Calculations on BaSr2Tl3S3Cl3 [Cm] (-1% biaxial strain in the (001) plane) with PBEsol (remark: without LO-TO splitting) yield an ω_max(Γ) of 223 1/cm. Calculations on ZnV2Ga4 [#139] with HSE06 (remark: without LO-TO splitting) yield an ω_max(Γ) of 311 1/cm. With r2SCAN, we obtain for HfSi5C6 [#146] (remark: without LO-TO splitting) an ω_max(Γ) of 890 1/cm. Calculations on MgCd4O5 [I-4] (-2.25% uniaxial strain along [001]) with PBEsol (remark: without LO-TO splitting) yield an ω_max(Γ) of 506 1/cm. Calculations on Ge8S3Se4Te [R3m] with r2SCAN (remark: without LO-TO splitting) yield an ω_max(Γ) of 269 1/cm. Calculations on Nb6RuAlC4 [P-6m2] with PET-MAD-S 1.6 (machine-learned potential) (remark: without LO-TO splitting) yield an ω_max(Γ) of 590 1/cm. Calculations on PdPbBr6 [R-3m] with PBEsol (remark: without LO-TO splitting) yield an ω_max(Γ) of 238 1/cm. When unstrained AgAlO2 (3-layer polytype, R-3m) is measured, the highest zone-centre phonon is 711 cm⁻¹ (powder, Raman). Calculations on orthorhombic AgAlO2 (+4.5% [001] uniaxial strain) with r2SCAN (remark: without LO-TO splitting) yield an ω_max(Γ) of 841 1/cm. Calculations on In2Te5 [#12] (+2.25% [010] uniaxial strain) with r2SCAN+D3(BJ) (remark: without LO-TO splitting) yield an ω_max(Γ) of 201 1/cm. With r2SCAN, we obtain for CsCl-type RhIn (-3% equibiaxial strain in (001), other strain components zero) (remark: without LO-TO splitting) an ω_max(Γ) of 208 1/cm. Calculations on TaVN2 [#51] with PBEsol (remark: without LO-TO splitting) yield an ω_max(Γ) of 647 1/cm. With PET-OMat-S (machine-learned potential), we obtain for Ti4Pt3NiGe4 [R3m] (remark: without LO-TO splitting) an ω_max(Γ) of 302 1/cm. With r2SCAN, we obtain for PbSnSSe [#10] (-1.5% [100] uniaxial strain) (remark: without LO-TO splitting) an ω_max(Γ) of 205 1/cm. As measured, unstrained MgTe (phase not stated) has a zone-centre TO phonon of 235 cm⁻¹ (300 K, Raman spectroscopy). Calculations on MgTe [#216] (+1% [001] uniaxial strain) with PBEsol+D3(BJ)-ATM (remark: without LO-TO splitting) yield an ω_max(Γ) of 251 1/cm. With SevenNet-l3i5 (machine-learned potential), we obtain for Ba2PtZnN [P4/mmm] (remark: without LO-TO splitting) an ω_max(Γ) of 878 1/cm. Calculations on Pt4Cu [#139] with r2SCAN (remark: without LO-TO splitting) yield an ω_max(Γ) of 225 1/cm. Calculations on YGe2TaO8 [#119] with PET-OMat-S (machine-learned potential) (remark: without LO-TO splitting) yield an ω_max(Γ) of 854 1/cm. In experiments on unstrained C (diamond, Fd-3m), the highest zone-centre phonon is 1332.3 cm⁻¹ (triply degenerate, only first-order mode, Raman). Calculations on C [R-3m] (+1.2% shear strain between [1-100] and [0001]) with GFN1-xTB (tight binding) (remark: doubtful: the k-mesh, or the interpolation on it, may be too coarse; without LO-TO splitting) yield an ω_max(Γ) of 1516 1/cm. With PBEsol, we obtain for SrTi2C2 [#139] (at the lattice parameters of SrMn2C2) (remark: doubtful: it relaxed to a cell whose proportions differ from the given one's by over 8%; without LO-TO splitting) an ω_max(Γ) of 664 1/cm. Calculations on Li2H6PtO6 [#147] with r2SCAN+D3(BJ) (remark: without LO-TO splitting) yield an ω_max(Γ) of 3566 1/cm. With PET-OMat-S (machine-learned potential), we obtain for MgZrRhZn [#216] (remark: without LO-TO splitting) an ω_max(Γ) of 261 1/cm. Calculations on beta-HfMo2O8 [#15] (+3% [100] uniaxial strain) with PBEsol (remark: without LO-TO splitting) yield an ω_max(Γ) of 994 1/cm. With PBEsol, we obtain for InGa3P2Sb2 [P3m1] (+3% biaxial strain in the (0001) plane, other dimensions held) (remark: without LO-TO splitting) an ω_max(Γ) of 324 1/cm. Calculations on BaSrCa2Sb2O [#107] with PBEsol (remark: without LO-TO splitting) yield an ω_max(Γ) of 294 1/cm. Calculations on ordered Sn0.375Ge0.25Si0.375 [#156] (at 1.5 GPa) with GFN1-xTB (tight binding) (remark: without LO-TO splitting) yield an ω_max(Γ) of 378 1/cm. With r2SCAN, we obtain for Sc3GaO [Pm-3m] (remark: without LO-TO splitting) an ω_max(Γ) of 519 1/cm. With PBEsol, we obtain for Ga2AlP2Sb [#8] (remark: without LO-TO splitting) an ω_max(Γ) of 424 1/cm. With r2SCAN+D3(BJ), we obtain for NbMoS3Se [#156] (remark: without LO-TO splitting) an ω_max(Γ) of 427 1/cm. With HSE03, we obtain for CaCu4In [F-43m] (-1.5% uniaxial strain along [001]) (remark: without LO-TO splitting) an ω_max(Γ) of 235 1/cm. With HSE06, we obtain for Mn2Al2Ge [#164] (remark: doubtful; without LO-TO splitting) an ω_max(Γ) of 319 1/cm. Calculations on Sc2S3 [C2/m] with PBEsol (remark: without LO-TO splitting) yield an ω_max(Γ) of 352 1/cm. Calculations on ordered GeS1.5Se0.5 [#6] (at the lattice parameters of Hf2S3Se) with r2SCAN+rVV10 (remark: without LO-TO splitting) yield an ω_max(Γ) of 339 1/cm.